First-principles data

| Crystal | Space group | System | Method | Remark | V/N [Å^3/atom] | lab value |
|---|---|---|---|---|---|---|
| Sc4ZrN4 | I4/m | - | DFT (PBEsol) | - | 12.6 | - |
| KRb3Pt2H4 | P-4m2 | -2.4% uniaxial strain along [100] | WC | - | 25.0 | - |
| Ni₅Al | No. 65 | -4.5% uniaxial deformation along [001] | r2SCAN meta-GGA | - | 10.7 | - |
| ThO2 | Fm-3m | at 6 GPa | r2SCAN meta-GGA | - | 14.2 | ThO2 (Fm-3m) at ambient pressure: volume = 14.63 Å³/atom (diffraction) |
| Si₃GeSn₂ | No. 119 | - | GFN1-xTB (tight binding) | - | 25.7 | - |
| MoPd₅ | No. 65 | - | HSE06 hybrid DFT | - | 14.8 | - |
| ScNi5Al4 | P4/mmm | - | MACE-MPA-0 (machine-learned potential) | - | 12.8 | - |
| Cd5HgSe4Te2 | P3m1 | - | DFT-LDA | - | 29.6 | - |
| AlB₃PNAs₂ | No. 8 | - | HSE06 hybrid DFT | - | 12.6 | - |
| La₂LuY₃Bi₆ | No. 12 | - | r2SCAN+SOC | - | 32.9 | - |
| NbVO₅ | No. 40 | biaxially strained by +3.6% in the (001) plane | r2SCAN+D3(BJ)-ATM | - | 20.1 | - |
| ordered Mg₀.₂₅Cd₀.₇₅ | No. 221 | - | PET-OMAD-S (machine-learned potential) | - | 20.6 | Mg0.25Cd0.75 (P63/mmc): volume = 21.22 Å³/atom (diffraction) |
| Sn₃Ge₃SeSTe₄ | No. 8 | - | DFT (PBEsol) | - | 26.8 | - |
| ordered Sn₀.₅Ge₀.₅Se₀.₅Te₀.₅ | No. 99 | at a pressure of 3 GPa | SOGGA11 | - | 24.5 | - |
| Hf₂Ti₂C | No. 164 | - | LAK | - | 17.6 | - |
| TaNb2TiC4 | P3m1 | - | HSE06 hybrid DFT | - | 12.5 | - |
| Y₂SSe₂ | No. 71 | - | PET-OMAD-S (machine-learned potential) | - | 26.7 | - |
| theta-Al₂O₃ | - | - | PET-OMat-S (machine-learned potential) | - | 9.6 | volume = 9.37 Å³/atom (diffraction) |
| FeGa₂Te₄ | No. 111 | - | MACE-MPA-0 (machine-learned potential) | not the ground state | 31.2 | - |
| TiRh₅ | No. 65 | - | DFT (PBEsol) | - | 13.7 | - |
| Ir₂Ni | No. 164 | +2% uniaxial deformation along [112̄0] | r2SCAN+rVV10 | - | 13.2 | - |
| K₃CuO₂ | No. 72 | - | r2SCAN meta-GGA | - | 19.8 | - |
| MnPt2Ni2 | C2/m | - | HSE06 hybrid DFT | - | 14.0 | - |
| Al₂AsBi | No. 122 | - | DFT-LDA | - | 26.2 | - |
| ordered CsBeBr₂.₅Cl₀.₅ | No. 8 | - | optPBE-vdW | - | 33.0 | - |
| stannite Cu₂HgSiTe₄ | No. 121 | - | r2SCAN meta-GGA | - | 28.0 | - |
| cubic perovskite KTaO₃ | - | -2.4% uniaxial deformation along [001] | SevenNet-l3i5 (machine-learned potential) | - | 12.9 | unstrained KTaO3 (Pm-3m): volume = 12.69 Å³/atom (298 K, diffraction) |
| MgNiGa | No. 107 | - | HSE06 hybrid DFT | - | 14.6 | - |
| HgAs₄Sb₄S | No. 160 | - | PET-OMat-S (machine-learned potential) | doubtful: it relaxed to a cell whose proportions differ from the given one's by over 8% | 36.0 | - |
| ordered InP₀.₅As₀.₂₅Sb₀.₂₅ | No. 111 | - | r2SCAN meta-GGA | - | 28.6 | - |
| VGe2 | I4/mmm | - | rev-vdW-DF2 | - | 14.6 | - |
| Be2SSe | I-42d | - | DFT (PBEsol) | - | 15.5 | - |